Ni₂LuB₂C (I4/mmm) was studied in PBE, where its volume equals 10.6 Å3/atom.
Within PBE, NbMoN2 (P-3m1) (P-3m1 order with 25% unlike pairs) is found to have a volume of 10.5 Å3/atom.
Within PET-OMat-S (machine-learned potential), Sn₂CdCa (P4/mmm) ((001) biaxial strain, ε = -1.2%) is found to have a volume of 25.9 Å3/atom.
Within PBE, Na2TaNbO6 (Amm2) is found to have a volume of 12.7 Å3/atom.
Within LDA, rhombohedral Sb₂Se₃ is found to have a volume of 25.3 Å3/atom. In the lab, Sb2Se3 (Pnma) shows a volume of 27.09 Å³/atom (diffraction).
Within SevenNet-l3i5 (machine-learned potential), In₂AgAu₆Pd (P3m1) is found to have a volume of 20.8 Å3/atom.
Within PBEsol, V₂LiO₄ (Fd3̄m) is found to have a volume of 9.7 Å3/atom. When V2LiO4 (Fd-3m) is measured, the volume is 10.00 Å³/atom (295 K, diffraction).
Ru₂BiRbO₆ (P4/mmm) was studied in PBE, where its volume equals 12.5 Å3/atom.